C4H6N2Se2Ge (space group Pmmn) by rVV10 (remark: doubtful: it relaxed to a cell whose proportions differ from the given one's by over 8%; without LO-TO splitting) → top zone-centre optical mode 3082 1/cm
triclinic C30H36Br2N2O4 (space group P-1, no. 2), at a pressure of 1 GPa by r2SCAN+D3(BJ) → CBM effective mass 3.06 m_e
PbSnO3 (space group Fd-3m) by PET-MAD-S 1.6 (machine-learned potential) → volume 15.0 Å^3/atom [experiment: volume = 15.39 Å³/atom (diffraction)]
tetragonal Pd2AuIn intermetallic (space group P4/mmm, no. 123) by GGA-PBEsol → C13 143.2 GPa, C33 221.8 GPa, C44 85.38 GPa, Poisson's ratio (Hill) 0.334, longitudinal acoustic velocity (polycrystalline average) 4.324 km/s, transverse acoustic velocity vT in polycrystalline form 2.157 km/s
rhombohedral Mg2ZrPbO6 (magnesium zirconium lead oxide) (space group R3, no. 146) by r²SCAN → volume 11.8 Å^3/atom
tetragonal FeCo2Ge (iron cobalt germanide) (space group P4/mmm, no. 123), biaxial ε∥ = +1.6%, (001) plane by PBEsol+SOC → density of electronic states g(E) within roughly 0.2 eV on either side of the Fermi level 0.712 states/eV per atom, maximum local spin moment 2.743 Bohr magnetons, largest magnitude of the atomic orbital moment μL 0.069 Bohr magnetons
hexagonal Ba3RhC3N3 (space group P6_3/m, no. 176) by GGA-PBEsol → volume 21.1 Å^3/atom
monoclinic AsFCl2 (space group Cm, no. 8) by HSE06+D3(BJ) (remark: doubtful: it relaxed to a cell whose proportions differ from the given one's by over 8%) → heat of formation -1.23 eV atom⁻¹
CsSnBr3 (space group P4/mbm), +3% biaxial strain in the (001) plane, other dimensions held by HSE → calculated VBM–CBM gap 1.36 eV
trigonal Ti2SnHfS8 (titanium tin hafnium sulfide) (space group P3m1, no. 156) by HSE → CBM effective mass 0.86 m_e
cubic Ca2RuBiO6 (calcium ruthenium bismuth oxide) (space group Fm-3m, no. 225) by GGA-PBEsol → magnetization M 0.30 μB per atom
1T-MoS2, at a pressure of 2 GPa by rev-vdW-DF2 → density of electronic states g(E) within roughly 0.2 eV on either side of the Fermi level 0.433 states/eV per atom, ⟨vF⟩ 3.904 10⁵ m/s
tetragonal Sc2ZrPd intermetallic (space group P4/mmm, no. 123), biaxial ε∥ = -0.5%, (001) plane by TASK (remark: doubtful: the average over energy may be far from the value at the Fermi level itself, and can even change the other way) → density of electronic states g(E) within roughly 0.2 eV on either side of the Fermi level 0.996 states/eV per atom
2H-TaS2 (space group P63/mmc) by optB88-vdW → volume 19.6 Å^3/atom [experiment: volume = 19.18 Å³/atom (diffraction)]
trigonal Sn2ZrS4Te2 (space group P-3m1, no. 164), at a pressure of 8 GPa by r2SCAN+rVV10 → density of electronic states g(E) within roughly 0.2 eV on either side of the Fermi level 0.285 states/eV per atom
rhombohedral PdCu2Cd2 intermetallic (space group R-3m, no. 166) by GGA-PBEsol → heat of formation -0.07 eV atom⁻¹